DFT results

## LiI (space group P63/mmc)
HSE06+D3(BJ) results
calculated minimum vertical band gap: 5.523 eV
VRH shear modulus G: 17.20 GPa
Hill Young's modulus EH: 42.47 GPa
ν_VRH: 0.235
polycrystalline longitudinal elastic wave velocity vl: 3.287 km s⁻¹
aggregate shear-wave velocity VS: 1.935 km s⁻¹
measured: LiI (Fm-3m): band gap = 5.9 eV, longitudinal speed of sound = 2.846 km/s (isotropic speed); LiI (NaCl structure, Fm-3m): shear modulus = 10.89 GPa (polycrystal, 298 K, Voigt-Reuss-Hill average of single-crystal constants, from single-crystal elastic constants), Young's modulus = 27.45 GPa (polycrystal, 298 K, Voigt-Reuss-Hill average of single-crystal constants, from single-crystal elastic constants), transverse speed of sound = 1.609 km/s (polycrystal, derived from elastic constants and density, VRH average); LiI (rock salt, Fm-3m): Poisson's ratio = 0.261 (single crystal, 295 K, Hill average of single-crystal constants, ultrasonic pulse)

## GeAsSe (space group Pnna)
CAM-B3LYP results
calculated minimum vertical band gap: 5.239 eV

## Pb2GeSiP4 (space group I-4)
DFT (PBEsol) results
calculated minimum vertical band gap: 0.440 eV

## Al3BAs3Sb (space group Amm2)
r2SCANh results
calculated minimum vertical band gap: 1.491 eV

## KAgC2N2 (space group R-3m), uniaxially strained by -2% along [1-100]
DFT-LDA results
calculated minimum vertical band gap: 3.329 eV

## C17H15NO4 (space group P1)
r2SCAN+D3(BJ)-ATM results
calculated minimum vertical band gap: 2.701 eV

## K2SrCdSb2 (space group P-4m2)
HSE06 hybrid DFT results
calculated minimum vertical band gap: 1.173 eV

## K3Ag2AuAs2 (space group C2/m), under biaxial strain of -1.2% in the (001) plane
SCAN+rVV10 results
calculated minimum vertical band gap: 1.011 eV

## Cd2Be4Se3Te3 (space group P3m1)
HSE06 hybrid DFT results
calculated minimum vertical band gap: 1.265 eV

## Na2Ba2UO2S4 (space group P-1)
HSE06 hybrid DFT results
calculated minimum vertical band gap: 2.657 eV

## K2NaTa3O9 (space group P-3m1)
TPSS results
calculated minimum vertical band gap: 2.497 eV

## KBrI6 (space group C2/m)
HSE06 hybrid DFT results
calculated minimum vertical band gap: 2.103 eV
directional harmonic mean hole mass ⟨1/mh*⟩⁻¹: 1.641 m0